Simulation summary

compound, space group, experimental value, functional, result
skutterudite CeFe4P12, -, "band gap 0.13 eV (filled skutterudite, single crystal, fit to activated behaviour)", r²SCAN, computed band-gap energy 0.55 eV
Ti6O2N, No. 162, -, r²SCAN, cell volume per atom 12.1 Å3/atom